Computed values

Co1 Cu1 Fe2 (space group Cmmm, no. 65)
functional: MACE-MPA-0 (machine-learned potential)
E_f: 0.09 eV/atom

Cu3 Sn1 (space group Pmmn, no. 59)
functional: GGA-PBE
volume per atom: 14.7 A^3/atom
experimental value: volume = 14.05 Å³/atom (diffraction)

C2 Si2 Sn1 Ta1 (space group Imm2, no. 44)
functional: MACE-MPA-0 (machine-learned potential)
E_f: 0.26 eV/atom

Ba1 S1 (space group P6_3/mmc, no. 194), +1.6% strain applied along the [1-100] axis
functional: GGA-PBE
softest optical mode frequency at q = 0 (negative if unstable): 45.07 cm⁻¹

Cl1 Cu2 F1 (space group P4/mmm, no. 123)
functional: GGA-PBEsol
volume per atom: 13.4 A^3/atom

C1 N8 Si5 (space group I-4, no. 82)
functional: PET-OMat-S+D3(BJ) (machine-learned potential)
Hill shear modulus: 176.9 GPa
VRH-averaged elastic modulus E: 436.5 GPa
elastic stiffness coefficient c11: 424.7 GPa
elastic stiffness coefficient c12: 232.2 GPa
elastic stiffness coefficient c13: 177.7 GPa
elastic stiffness coefficient c33: 439.3 GPa

Hf1 O3 Sr1 (space group Cmcm, no. 63), +1% strain applied along the [100] axis
functional: MACE-MPA-0 (machine-learned potential)
volume per atom: 14.0 A^3/atom

orthorhombic tridymite (SiO2) (space group C2221)
functional: GGA-PBEsol
average electron effective mass: 0.55 m0
experimental value: SiO2 (amorphous): electron mass = 0.5 m_e (film, tunnelling effective mass, thermally grown thin oxide, Fowler-Nordheim tunnelling)

ZrSn2SSe5, sheet
functional: rev-vdW-DF2
remark: doubtful
conduction band minimum below the vacuum level: 5.91 eV

zinc-blende GaSb, +3% strain applied along the [110] axis
functional: GGA-PBE
volume per atom: 30.5 A^3/atom

orthorhombic ZnSiN2
functional: PBE+D3(BJ)+U
average electron effective mass: 0.34 m0

Al4 Ti1 W1 (space group Amm2, no. 38), +2% strain applied along the [001] axis
functional: GGA-PBEsol
DOS within ~0.2 eV of EF: 0.609 states/eV per atom
ΔE vs. the undeformed cell: 2.553 meV per atom
uniaxial tensile stress (negative in compression): 2.526 GPa

ordered WGe0.5Si1.5 (space group Amm2, no. 38), (100)-plane biaxial strain: -1.5%
functional: r²SCAN
DOS within ~0.2 eV of EF: 0.075 states/eV per atom

Br2 Cd3 Cl2 F2 (space group Fmmm, no. 69), +0.5% strain applied along the [001] axis
functional: HSE06@PBE
theoretical Eg^dir: 3.336 eV

ordered Ge0.2Si0.8C (space group I-4m2, no. 119), +1.2% strain applied along the [110] axis
functional: LDA
remark: doubtful
hole effective mass mh* harmonically averaged over directions: 0.484 m0

Sn3SiO8 (space group P2/m)
functional: r²SCAN
hole effective mass mh* harmonically averaged over directions: 1.620 m0